First-principles data

Within HSE06@PBE, MgZnO2 (C2/m) is found to have a calculated minimum direct band gap of 4.327 eV. When MgZnO2 (alloy, P63mc) is measured, the band gap is 4.5 eV (film).
triclinic C12H4I4Se2S4 (P-1, no. 2) (at 2 GPa) was studied in DFT-HSE06, where its calculated minimum direct band gap equals 0.194 eV.
Within SCAN, Y3Sc2GaN6 (Pmm2) (on the lattice of Y3Sc2InN6) is found to have a calculated minimum direct band gap of 0.822 eV.
trigonal Cd3BeSn2Se6 (P3m1, no. 156) was studied in B3LYP, where its calculated minimum direct band gap equals 1.519 eV.
Within rVV10, C10H14O4Pt (P-1) is found to have a calculated minimum direct band gap of 2.349 eV.
monoclinic NbCuO3 (P2_1/c, no. 14) (+2% biaxial strain in the (001) plane, other dimensions held) was studied in HSE12s, where its calculated minimum direct band gap equals 2.281 eV and its median photon energy of the optical transitions equals 6.377 eV. In experiments on unstrained NbCuO3 (C2/m), the smallest direct gap is 2.09 eV (powder, diffuse reflectance).
Within CAM-B3LYP, triclinic BiF4 (P1, no. 1) is found to have a calculated minimum direct band gap of 5.572 eV.
orthorhombic ZnPb3SSe3 (Amm2, no. 38) (at 1.5 GPa) was studied in DFT-HSE06, where its calculated minimum direct band gap equals 0.752 eV.